Simulation summary

AlZnNi<sub>3</sub>Y (P2/m) / DFT (r2SCAN) / V/N 14.5 Å^3/atom
Bi<sub>2</sub>ScLi<sub>3</sub> (I-42d) / DFT (r2SCAN) / V/N 25.8 Å^3/atom
Heusler SnVNi<sub>2</sub> / DFT-PBEsol / V/N 13.2 Å^3/atom [expt.: volume 13.74 Å³/atom (diffraction)]
Ba2Pt3 (P63/mmc) / r²SCAN+rVV10 / V/N 24.8 Å^3/atom